{"compound": "beta-gallium sesquioxide", "system": "+2.4% biaxial strain in the (001) plane", "method": "MACE-MPA-0+D3(BJ) (machine-learned potential)", "cell volume per atom [Å3/atom]": 11.1, "measured": "unstrained Ga2O3 (C2/m): volume 10.44 Å³/atom (273 K, diffraction)"}
{"compound": "trigonal W2MoCrN4", "space_group": "P3m1", "system": "+2% biaxial strain in the (10-10) plane", "method": "SevenNet-0 (machine-learned potential)", "cell volume per atom [Å3/atom]": 10.2}